First-principles data

Calculations on AuAlSnTe4 in I-4 with HSE06+D3 yield a theoretical least direct gap of 0.88 eV and an energy above competing phases of 37 meV/atom.
With HSEsol, we obtain for CuPt-ordered InGaSb2 in R3m a theoretical least direct gap of 0.19 eV, a density of 5.74 g/cm³ and an energy above competing phases of 24 meV/atom. Experimentally, Ga0.5In0.5Sb (alloy, F-43m) has a band gap of 0.34 eV.
Calculations on CuPt3BS5 in P222_1 with HSE06 hybrid DFT yield a theoretical least direct gap of 1.63 eV.
Calculations on K2MgFe(CN)6 in P2_1/c with HSE06 hybrid DFT yield a theoretical least direct gap of 6.09 eV.
With PBE0, we obtain for Lu6HfO11 in Cmc2_1 a theoretical least direct gap of 6.13 eV, a density of 8.37 g/cm³ and an energy above competing phases of 54 meV/atom.
Calculations on ScInSe3 in Fddd with HSE06 hybrid DFT yield a theoretical least direct gap of 1.58 eV, a theoretical band gap with spin-orbit coupling of 1.54 eV, a density of 5.18 g/cm³ and an energy above competing phases of 71 meV/atom.
Calculations on K3NaLi2P18 in P1 with HSE06 hybrid DFT yield a theoretical least direct gap of 2.52 eV, a density of 1.90 g/cm³ and an energy above competing phases of 29 meV/atom.
Calculations on CaB2O4 in Pbcn with HSE06 hybrid DFT yield a theoretical least direct gap of 7.20 eV, a density of 2.67 g/cm³ and an energy above competing phases of 24 meV/atom. Experiment gives it a density of 2.702 g/cm³ (I).
Calculations on CuAu-ordered GaAlAs2 in P-4m2 with r2SCANh yield a theoretical least direct gap of 2.06 eV, a theoretical band gap with spin-orbit coupling of 1.85 eV, a density of 4.51 g/cm³ and an energy above competing phases of 5 meV/atom.
With HSE06 hybrid DFT, we obtain for Sc2Ti2O7 in C2/m a theoretical least direct gap of 4.49 eV and a density of 3.75 g/cm³.
Calculations on SrLaAlGeO6 in F-43m with HSE06 hybrid DFT yield a theoretical least direct gap of 5.33 eV, a density of 6.44 g/cm³ and an energy above competing phases of 57 meV/atom.
Calculations on tetragonal HfO2 with HSE06 hybrid DFT yield a theoretical least direct gap of 6.42 eV, a density of 10.54 g/cm³ and an energy above competing phases of 50 meV/atom. Experiment gives HfO2 (monoclinic, P21/c) a smallest direct gap of 5.61 eV (powder, 300 K, diffuse reflectance). Experiment gives HfO2 (tetragonal, P42/nmc) a density of 10 g/cm³.
Calculations on ordered W0.5Mo0.5SeS in P-6m2 with HSE06 hybrid DFT yield a theoretical least direct gap of 0.93 eV. Experiment gives W0.5Mo0.5SeS (alloy, P63/mmc) an optical gap of 1.74 eV (nanostructure, UV-Vis absorbance).
With HSE06 hybrid DFT, we obtain for wurtzite LaN a theoretical least direct gap of 2.43 eV.
Calculations on Sb3O3(BO3) in P6_3/m with HSE06 hybrid DFT yield a theoretical least direct gap of 4.72 eV, a theoretical band gap with spin-orbit coupling of 4.72 eV, a density of 3.77 g/cm³ and an energy above competing phases of 16 meV/atom.
With HSE06 hybrid DFT, we obtain for spinel CdAl2S4 a theoretical least direct gap of 3.55 eV, a theoretical band gap with spin-orbit coupling of 3.50 eV, a density of 3.59 g/cm³ and an energy above competing phases of 15 meV/atom. Experiment gives CdAl2S4 (Fd-3m) a density of 3.65 g/cm³ (spinel, phase made at high pressure). Experiment gives CdAl2S4 (I-4) a band gap of 3.94 eV (single crystal, 85 K, transmittance and reflectance) and a band gap of 3.82 eV (single crystal, 295 K, transmittance and reflectance).
Calculations on AuGaTe2 in Ibam with HSE06 hybrid DFT yield a theoretical least direct gap of 0.81 eV.
Calculations on rock salt MgSe with HSE06 hybrid DFT yield a theoretical least direct gap of 3.61 eV. As measured, MgSe (zincblende, F-43m) has a band gap of 4.0 eV.
Calculations on Tl2Cd2O3 in P21/c with HSE06 hybrid DFT yield a theoretical least direct gap of 1.19 eV, a density of 8.53 g/cm³ and an energy above competing phases of 183 meV/atom.
With HSE06 hybrid DFT, we obtain for RaSnO3 in Pm-3m a theoretical least direct gap of 2.34 eV, a theoretical band gap with spin-orbit coupling of 2.12 eV, a density of 9.01 g/cm³ and an energy above competing phases of -19 meV/atom.
Calculations on CsPrZnSeS2 in Cmcm with HSE06 hybrid DFT (remark: 4f levels left out) yield a theoretical least direct gap of 3.41 eV.
Calculations on ordered BeSe0.5S0.5 in I-42d with HSE06 hybrid DFT yield a theoretical least direct gap of 3.69 eV and a theoretical band gap with spin-orbit coupling of 3.61 eV.
Calculations on MgVSiO4 in Imma with r2SCANh yield a theoretical least direct gap of 3.87 eV and a density of 4.13 g/cm³.
With HSE06 hybrid DFT, we obtain for TaOBr2 in C2/m a theoretical least direct gap of 2.08 eV.